We ran r2SCAN meta-GGA on the (11-20) face of magnesium tin arsenide MgSnAs2 (R3m, rhombohedral) (6.4 Å thick film) and found that its calculated direct gap Eg,dir is 0.214 eV.

We ran PBE0 on the yttrium scandium indium nitride YScInN3 (Imm2, orthorhombic) and found that its calculated direct gap Eg,dir is 3.412 eV.

When alpha-GaN is calculated with r2SCAN meta-GGA, the calculated direct gap Eg,dir is 2.366 eV. When it is measured, the band gap is 3.34 eV.

When a freestanding sheet of WMoS2Se2 (Pm, monoclinic) (thickness of 2 layers) is calculated with GLLB-SC, the calculated direct gap Eg,dir is 2.051 eV. In experiments on WMoS2Se2 (alloy, P63/mmc), the optical gap is 1.74 eV (nanostructure, UV-Vis absorbance).

We ran DFT (PBE) on the (100) face of t-ZrO2 (9.1 Å thick film) and found that its calculated direct gap Eg,dir is 3.057 eV. When ZrO2 (tetragonal, P42/nmc) is measured, the smallest direct gap is 5.87 eV (film, nanostructure, 5 nm layers in Al2O3 nanolaminate, Al2O3 absorption subtracted, optical transmission and reflection).

We ran r²SCAN+D3(BJ) on BiSbS3 (C2/m) and found that its calculated direct gap Eg,dir is 0.439 eV.

When the (010) surface of BiSb3S2Te4 (Cm) (6.3 Å film) is calculated with HSE03 (remark: doubtful: the cells may differ in a second way, such as a distortion that only some of them made, so their differences needn't come from the stated change), the calculated direct gap Eg,dir is 0.253 eV.

We ran HSE06@PBE on LaSiGeTaO8 (I-4m2, tetragonal) and found that its calculated direct gap Eg,dir is 5.175 eV.

When a (11-20) slab of cadmium sulfide CdS (around 8 Å in thickness) is calculated with HSE03, the calculated direct gap Eg,dir is 2.624 eV.

When Pb2STe (P3m1) is calculated with HSE06@PBE, the calculated direct gap Eg,dir is 0.414 eV.

We ran PBE+D3 on Sn4S7Se (Cm, monoclinic) and found that its calculated direct gap Eg,dir is 1.090 eV.

When the (101) face of lithium magnesium nitride LiMgN (P4_2/mmc, tetragonal) (11.5 Å thick film) is calculated with DFT (PBEsol), the calculated direct gap Eg,dir is 1.260 eV. As measured, bulk LiMgN (alloy, Fm-3m) has a band gap of 3.3 eV.

We ran HSE06+D3(BJ)-ATM on the indium aluminum antimonide In2Al3Sb5 (R3m, rhombohedral) and found that its calculated direct gap Eg,dir is 1.038 eV.

When orthorhombic GeSe is calculated with DFT (PBEsol), the calculated direct gap Eg,dir is 0.790 eV. As measured, it has a smallest direct gap of 1.21 eV (orthorhombic layered, 300 K, photoreflectance).

We ran DFT (PBEsol) on the (010) face of cesium rubidium copper oxide CsRbCu2O4 (Amm2, orthorhombic) (7.6 Å thick film) (remark: doubtful) and found that its calculated direct gap Eg,dir is 0.657 eV.

When the hafnium zirconium oxide HfZrO4 (I-4m2, tetragonal) is calculated with HSE06@PBE, the calculated direct gap Eg,dir is 6.239 eV.

We ran DFT-LDA on a freestanding sheet of rhombohedral Bi2Te3 (1L) and found that its calculated direct gap Eg,dir is 1.168 eV. In experiments on bulk Bi2Te3 (R-3m), the smallest direct gap is 0.18 eV.

We ran optB88-vdW on the (11-20) face of GaBP2 (P3m1, trigonal) (3.5 Å thick film) and found that its calculated direct gap Eg,dir is 1.320 eV.

When a sheet of ZrSnS4 (P2/m) (4 layers) is calculated with HSE06 hybrid DFT, the calculated direct gap Eg,dir is 1.669 eV.

We ran DFT-LDA on the thallium indium aluminum bromide TlInAl2Br8 (P-1, triclinic) and found that its calculated direct gap Eg,dir is 2.186 eV.

When the (10-10) surface of wurtzite ZnO (P63mc) (8.5 Å film) is calculated with HSE06@PBE, the calculated direct gap Eg,dir is 2.642 eV. When bulk ZnO (P63mc) is measured, the band gap is 3.4 eV (298 K).

We ran HSE06@PBE on the (11-20) face of wurtzite AlSb (6.5 Å thick film) and found that its calculated direct gap Eg,dir is 1.571 eV. In experiments on bulk AlSb (F-43m), the smallest direct gap is 2.22 eV (300 K).

We ran DFT (PBEsol) on the (10-11) face of strontium cadmium arsenide SrCd2As2 (P-3m1, trigonal) (3.4 Å thick film) and found that its calculated direct gap Eg,dir is 0.773 eV.

When the (11-20) surface of MgCdS2 (P3m1) (10.2 Å film) is calculated with r2SCAN meta-GGA, the calculated direct gap Eg,dir is 2.865 eV.

When the (10-10) face of ZrSiC2 (P6_3mc, hexagonal) (8.8 Å thick film) is calculated with DFT (PBE), the calculated direct gap Eg,dir is 0.532 eV.

We ran DFT (PBEsol) on the (110) face of rocksalt LiH (14.1 Å thick film) and found that its calculated direct gap Eg,dir is 2.787 eV.

We ran DFT (PBEsol) on the (100) face of lead tin selenide PbSn4Se5 (I4/mmm, tetragonal) (8.5 Å thick film) and found that its calculated direct gap Eg,dir is 0.712 eV.

We ran HSE06@PBE on the (11-20) face of mercury zinc sulfide HgZn3S4 (P3m1, trigonal) (5.8 Å thick film) and found that its calculated direct gap Eg,dir is 3.183 eV.

When a freestanding sheet of SnPtSSe3 (C2/m, monoclinic) (1L) is calculated with GLLB-SC, the calculated direct gap Eg,dir is 1.743 eV.

When the (100) face of BaTeS2 (P-42_1m, tetragonal) (14.4 Å thick film) is calculated with HSE06@PBE, the calculated direct gap Eg,dir is 2.039 eV.

We ran DFT (PBE) on the (11-20) face of gallium aluminum antimonide GaAlSb2 (P3m1, trigonal) (8.8 Å thick film) and found that its calculated direct gap Eg,dir is 1.293 eV.

When the (100) face of rutile TiO2 (P4_2/mnm, tetragonal) (13.9 Å thick film) is calculated with HSE06 hybrid DFT, the calculated direct gap Eg,dir is 3.716 eV. In the lab, bulk TiO2 (rutile, P42/mnm) shows a smallest direct gap of 3.2 eV.